According to HSE03, trigonal ordered Cd0.5Hg0.5S (space group #156) (+2% uniaxial deformation along [11-20], cell otherwise fixed) has a theoretical E_gap of 0.86 eV.

According to PBEsol, trigonal TiSi3O8 (space group #156) has a cell volume per atom of 18.8 Å³/atom.

At the PBE level, a two-dimensional (2D) nanosheet of PbBi2Se4 shows an electron affinity χ of 5.04 eV.

In the lab, BaZrO3 (Pm-3m) shows a volume of 14.73 Å³/atom (diffraction). According to rigid-ion Morse (force field), BaZrO3 (space group I4/mcm) has a cell volume per atom of 14.8 Å³/atom.

As measured, CoI2 (P-3m1) has a density of 5.68 g/cm³ (α) and a = 3.96 Å. According to rev-vdW-DF2, trigonal CoI2 (space group #164) has a ρ of 6.485 g/cm^3, a mean NN distance of 2.652 Å, a length of lattice vector a of 3.848 Å, a lattice constant c of 6.244 Å and a ⟨d⟩ from the I site to its 3 NNs of 2.652 Å.

At the PET-MAD-S 1.6 (machine-learned potential) level, 3C-GaP shows a structural energy difference relative to the R-3m form of -130.9 meV/atom.

At the HSEsol level, rhombohedral BiAlO3 (+2.4% [0001] uniaxial strain) shows a theoretical E_gap of 4.15 eV.

At the CHGNet 0.3.0 (machine-learned potential) level, hexagonal MgZn2O3 (space group #186) (biaxial ε_∥ = +3%, (10-10) plane) shows a total energy per atom referenced to zero strain of 10.07 meV/atom and a mean biaxial stress (tension positive) of 4.400 GPa.

At the r2SCAN level, trigonal RbCrMo2O8 (space group #147) shows a net spin moment of 0.25 μB/atom.

According to TPSS, cubic perovskite CsCdF3 (space group #221) (biaxial ε_∥ = +2%, (001) plane) has a theoretical E_gap of 3.59 eV.

At the PBEsol level, chalcopyrite ZnGeP2 shows a softest optical mode frequency at q = 0 (negative if unstable) of 92.67 cm-1.

At the GFN1-xTB (tight binding) level, tetragonal ZrGeSi4N8 (space group #82) shows a m_e* of 4.13 m₀.

According to PET-OMat-S (machine-learned potential), tetragonal CdCo2O3 (space group #119) (remark: not the ground state) has a stiffness matrix element C44 of 39.31 GPa.

At the rev-vdW-DF2 level, orthorhombic ordered W0.25Mo0.75Se2 (space group #25) (biaxial ε_∥ = +1.5%, (010) plane) shows a cell volume per atom of 21.0 Å³/atom.

According to PBEsol, cubic PbGe (space group #216) has a bulk modulus of 43 GPa.

In the lab, unstrained LiTaO3 (R3c) shows a band gap of 4.7 eV. At the HSE06@PBE level, ferroelectric LiTaO3 ((0001) biaxial strain, ε_∥ = -4.5%, ε_⊥ = 0) shows a theoretical E_gap of 5.91 eV.

When BaZr0.5Sn0.5O3 (alloy, Pm-3m) is measured, the band gap is 4.2 eV (UV-vis diffuse reflectance at room temperature). At the PBEsol level, tetragonal Ba2ZrSnO6 (space group #123) shows a theoretical minimum vertical band gap of 2.546 eV.

According to MACE-MPA-0 (machine-learned potential), monoclinic NaBiO2 (space group #15) has an enthalpy of formation of -1.52 eV/atom.

At the SevenNet-0 (machine-learned potential) level, In2AlAsSb2 (space group Imm2) shows a softest optical mode frequency at q = 0 (negative if unstable) of 44.91 cm-1.

In the lab, MgTiO3 (R-3) shows a volume of 10.25 Å³/atom (diffraction). At the rigid-ion Morse (force field) level, LiNbO3-type MgTiO3 (space group R3c) shows a cell volume per atom of 10.3 Å³/atom.

According to PBEsol, trigonal ordered CdS0.75Te0.25 (space group #156) ((0001) biaxial strain, ε_∥ = -3.6%, ε_⊥ = 0) has a mean NN distance of 2.503 Å, a d_min(Cd–first shell) of 2.452 Å and a distance from cadmium to the furthest atom in its first coordination sphere of 2.736 Å.

According to MACE-MPA-0 (machine-learned potential), orthorhombic SrZrSi2 (space group #38) has an enthalpy of formation of -0.42 eV/atom.

At the PBEsol level, rhombohedral ordered In0.5Ga1.5O3 (space group #146) (biaxial ε_∥ = -1.6%, (0001) plane) shows a length of lattice vector a of 5.053 Å, a lattice constant c of 13.88 Å, a ρ of 6.814 g/cm^3, a mean NN distance of 1.941 Å, a d_min(O–first shell) of 1.915 Å and a distance from oxygen to the furthest atom in its first coordination sphere of 2.253 Å.

At the PET-OMat-S+D3(BJ) (machine-learned potential) level, monoclinic Cu2ScAlO4 (space group #12) (-1% [010] uniaxial strain) shows a total energy per atom referenced to zero strain of 0.724 meV/atom and an axial stress under uniaxial loading (tensile positive) of -2.064 GPa.

According to MS2, orthorhombic TiNiGeSi (space group #31) has an electronic density of states near the Fermi level (within about 0.2 eV) of 0.290 states/eV per atom.

According to PBEsol, tetragonal Re2FeB2 (space group #127) has an electronic density of states near the Fermi level (within about 0.2 eV) of 0.722 states/eV per atom.

At the revPBE level, t-HfO2 shows a structural energy difference relative to the Pbca form of 48.61 meV/atom.

At the PBEsol level, tetragonal TaAl (space group #123) (remark: without LO-TO splitting) shows a maximum zone-center phonon frequency (no LO-TO splitting) of 305 cm-1.

At the r2SCAN level, hexagonal ordered Ta0.5Nb0.5P (space group #187) (at 4 GPa) shows a cell volume per atom of 15.6 Å³/atom.

According to rev-vdW-DF2, rhombohedral GeGa2Se4 (space group #166) has an electronic density of states near the Fermi level (within about 0.2 eV) of 0.200 states/eV per atom.

According to LDA, PbCdSeTe (space group R3m) (remark: doubtful: it includes the strain energy of another functional's geometry) has an enthalpy of formation of -0.37 eV/atom.

According to PBEsol, AlB6N4As3 (space group Cm) has an enthalpy of formation of -0.35 eV/atom.